[PBE+U] Cs2 F6 Fe1 Li1 in P-3m1: ΔH_f = -2.97 eV atom⁻¹
[r2SCAN] Ag1 Li1 O1 in I4/mmm, I4/mmm starting geometry: ΔH_f = -1.12 eV atom⁻¹
[MACE-MPA-0 (machine-learned potential)] Au1 Li1 S2 in Pnnm: ΔH_f = -0.48 eV atom⁻¹
[PBEsol] Co1 Pt1 W6 in P4/mmm: ΔH_f = 0.12 eV atom⁻¹
[r2SCAN] Ba2 La1 O6 Sb1 in Fm-3m: ΔH_f = -2.85 eV atom⁻¹
[PBE] CsScNb2O7 in P4/mmm: ΔH_f = -2.61 eV atom⁻¹
[rev-vdW-DF2] SnSiPAs in R3m: ΔH_f = 0.07 eV atom⁻¹
[SevenNet-0 (machine-learned potential)] rhombohedral perovskite KNbO3, R3c starting geometry: ΔH_f = -2.48 eV atom⁻¹; vs experiment: KNbO3 (orthorhombic perovskite, Amm2): formation enthalpy -1336 kJ/mol (powder, 298 K, oxide melt solution calorimetry with thermochemical cycle)
[LDA] SnGeSTe in R3m (remark: doubtful: it includes the strain energy of another functional's geometry): ΔH_f = -0.28 eV atom⁻¹
[PBE] Mg2TlGaI8 in Cmmm (remark: doubtful: it includes the strain energy of another functional's geometry): ΔH_f = -0.76 eV atom⁻¹
[MACE-MPA-0 (machine-learned potential)] PrBi2O4Cl in P4/mmm: ΔH_f = -2.14 eV atom⁻¹
[PBEsol] PdAu2In3 in P3m1: ΔH_f = -0.09 eV atom⁻¹
[PBE] SnSi2Ge3 in Cm, Cm order: ΔH_f = 0.07 eV atom⁻¹
[SevenNet-l3i5 (machine-learned potential)] Cd1 Cu2 O3 in P3m1: ΔH_f = -0.55 eV atom⁻¹
[WC] ordered Hf0.5Ti0.5O2 in Pc (remark: doubtful: it includes the strain energy of another functional's geometry): ΔH_f = -3.36 eV atom⁻¹; vs experiment: HfTiO4 (orthorhombic alpha-PbO2 type, disordered, Pbcn): formation enthalpy -2034 kJ/mol, or -3.513 eV/atom (powder, 298 K, oxide-melt solution calorimetry with tabulated oxide enthalpies)
[PBE] B2NP in P3m1: ΔH_f = -0.25 eV atom⁻¹
[PBEsol] ZrAlB4 in Pmmm: ΔH_f = -0.50 eV atom⁻¹
[PBE+D3(BJ)] Al2 Cu1 O6 Si1 in P-3m1: ΔH_f = -2.16 eV atom⁻¹
[PBEsol] Ag1 La1 O3 in R-3c, R-3c starting geometry: ΔH_f = -1.76 eV atom⁻¹
[PBE] Co10 Cr1 Ga5 Mn4 in R-3m: ΔH_f = -0.20 eV atom⁻¹
[PBEsol] Mg3CdZn2Se6 in P3m1: ΔH_f = -0.90 eV atom⁻¹
[r2SCAN] O6 Pb1 Sn1 Sr2 in I4/m (remark: doubtful: it includes the strain energy of another functional's geometry): ΔH_f = -2.21 eV atom⁻¹
[PBE+U] Eu4Rh3Ga16 in P4/mmm: ΔH_f = -0.50 eV atom⁻¹
[SevenNet-0 (machine-learned potential)] Na2YSe2F in Cmmm: ΔH_f = -1.90 eV atom⁻¹
[rev-vdW-DF2] C2 Ge1 Si2 in R3m: ΔH_f = 0.62 eV atom⁻¹
[rSCAN] Nb1 O6 Pb2 Sc1 in P4/mmm: ΔH_f = -2.48 eV atom⁻¹
[SevenNet-l3i5 (machine-learned potential)] Cd1 Fe1 Pb1 Pt1 in P4mm: ΔH_f = 0.25 eV atom⁻¹
[r2SCAN] La1 O4 Ta1 in P-4m2 (remark: doubtful: it includes the strain energy of another functional's geometry): ΔH_f = -3.20 eV atom⁻¹
[PBEsol] Ag1 Au1 In2 Sn6 in C2: ΔH_f = -0.07 eV atom⁻¹
[PBEsol] Co1 Pd1 Si2 W8 in P422: ΔH_f = -0.04 eV atom⁻¹
[PBE] In6 Se7 in P21/m (remark: doubtful: it includes the strain energy of another functional's geometry): ΔH_f = -0.48 eV atom⁻¹
[r2SCAN+D3(BJ)] In1 Te1 in C2/m (remark: doubtful: it includes the strain energy of another functional's geometry): ΔH_f = -0.40 eV atom⁻¹; vs experiment: In1 Te1 (I4/mcm): formation enthalpy -17.2 kcal/mol (298 K)